Hf3Ti2S5Se5 in Cm, -3% (010) biaxial strain by BEEF-vdW → volume 23.3 Å³/atom
silver bismuth sulfide (AgBiS2) in P4mm by GAM → volume 26.0 Å³/atom [measured: AgBiS2 (P-3m1): volume 22.79 Å³/atom (diffraction)]
In6AlN5Sb2 in R3m by PET-OMAD-S (machine-learned potential) → volume 18.8 Å³/atom
NbAu6Ag in C2/m, under uniaxial strain of -2.4% in the [001] direction by r2SCAN → volume 17.4 Å³/atom
ordered As2Te1.5S1.5 in Cm, +1.2% (001) biaxial strain by MACE-MPA-0+D3(BJ) (machine-learned potential) → volume 25.7 Å³/atom
VIr4Ni3 in I4/mmm by HSE06 → volume 12.5 Å³/atom
YScIn2N4 in R3m by MACE-MPA-0 (machine-learned potential) → volume 13.1 Å³/atom
Pb3O4 in Pbam, -1% biaxial strain in the (001) plane by r2SCAN+rVV10 → volume 16.2 Å³/atom [measured: unstrained Pb3O4 (P42/mbc): volume 18.20 Å³/atom (293 K, diffraction)]